DFT results

B1 scandium monophosphide was studied in PBEsol, where its lattice parameter a equals 5.246 angstrom. Experimentally, it has a = 5.312 Å (diffraction). Within PBE, Mg4P2Se in P4/mmm is found to have a lattice parameter a of 5.372 angstrom and a unit-cell edge length c of 5.267 angstrom. Within PBEsol, CdSnSb2 in R3m is found to have a lattice parameter a of 4.622 angstrom and a unit-cell edge length c of 22.29 angstrom. Within PBE, the Pd_Au defect (next to 4 Au and 8 Pt) in Pt5Au3 in I4/mmm (1 in every 12 substituted) is found to have a lattice parameter a of 5.667 angstrom, a unit-cell edge length c of 8.140 angstrom, a mean distance between the dopant and its 12 nearest neighbours of 2.831 angstrom and a ΔV/V (per-atom volumes) of -0.491 %. The P_Se defect (site 2 of 4) in NbW3S4Se4 in P3m1 (P doping level: 8.33%) was studied in PBE+D3(BJ), where its lattice parameter a equals 3.235 angstrom, its unit-cell edge length c equals 24.86 angstrom, its mean distance between the dopant and its 3 nearest neighbours equals 2.439 angstrom and its ΔV/V (per-atom volumes) equals -0.520 %. La2YLuO6 in P3m1 was studied in PBEsol, where its lattice parameter a equals 3.764 angstrom and its unit-cell edge length c equals 11.78 angstrom. Within LDA, Ti2TaRu3 in P4/mmm is found to have a lattice parameter a of 3.043 angstrom and a unit-cell edge length c of 9.205 angstrom. Within r2SCAN, the Ni_Ir defect in iridium monosilicide in P213 (1 in every 16 substituted) is found to have a lattice parameter a of 4.727 angstrom, a mean distance between the dopant and its 13 nearest neighbours of 2.697 angstrom and a ΔV/V (per-atom volumes) of -0.832 %. Within PBEsol, the Cr_Nb defect in niobium monophosphide in P-6m2 (5.56% Cr doping, +1.5% biaxial strain in the (0001) plane) is found to have a lattice parameter a of 3.340 angstrom, a unit-cell edge length c of 3.257 angstrom, a mean distance between the dopant and its 6 nearest neighbours of 2.449 angstrom and a ΔV/V (per-atom volumes) of -0.795 %. palladium monosulfide in P42/mmc was studied in r2SCAN, where its lattice parameter a equals 3.497 angstrom, its unit-cell edge length c equals 6.163 angstrom, its density equals 6.103 g/cm3, its average nearest-neighbour interatomic distance equals 2.330 angstrom and its mean interatomic distance between palladium and its 4 nearest neighbouring atoms equals 2.330 angstrom. Experiment gives PdS (B34, P42/m) a density of 6.6 g/cm³. MnFe5 in P2/m was studied in PBEsol, where its lattice parameter a equals 2.401 angstrom, its unit cell dimension b equals 3.943 angstrom, its unit-cell edge length c equals 6.831 angstrom, its density equals 8.582 g/cm3, its average nearest-neighbour interatomic distance equals 2.398 angstrom and its β (conventional cell) equals 90.03 °. Within PBEsol, magnesium germanium nitride in R3m is found to have a lattice parameter a of 3.200 angstrom and a unit-cell edge length c of 16.20 angstrom. Within PBEsol, the P_Si defect (site 1 of 3) in Ge5Si3 in R3m (1 in every 12 substituted) is found to have a lattice parameter a of 3.954 angstrom, a unit-cell edge length c of 38.59 angstrom, a mean distance between the dopant and its 4 nearest neighbours of 2.426 angstrom and a ΔV/V (per-atom volumes) of -0.121 %. HfSnS2Se2 in P2/m was studied in PBE+D3(BJ), where its lattice parameter a equals 5.923 angstrom, its unit cell dimension b equals 3.705 angstrom, its unit-cell edge length c equals 6.451 angstrom, its density equals 6.093 g/cm3, its average nearest-neighbour interatomic distance equals 2.603 angstrom and its mean interatomic distance between hafnium and its 6 nearest neighbouring atoms equals 2.635 angstrom. Within PBEsol, the Ga_Ge defect (site 1 of 2) in Ge3Si3N8 in C2 (1 in every 6 substituted) is found to have a lattice parameter a of 9.380 angstrom, a unit cell dimension b of 6.642 angstrom, a unit-cell edge length c of 6.578 angstrom, a mean distance between the dopant and its 4 nearest neighbours of 1.909 angstrom and a ΔV/V (per-atom volumes) of 0.745 %. Hf2TiNb3N6 in P3m1 was studied in r2SCAN, where its lattice parameter a equals 3.018 angstrom and its unit-cell edge length c equals 16.40 angstrom.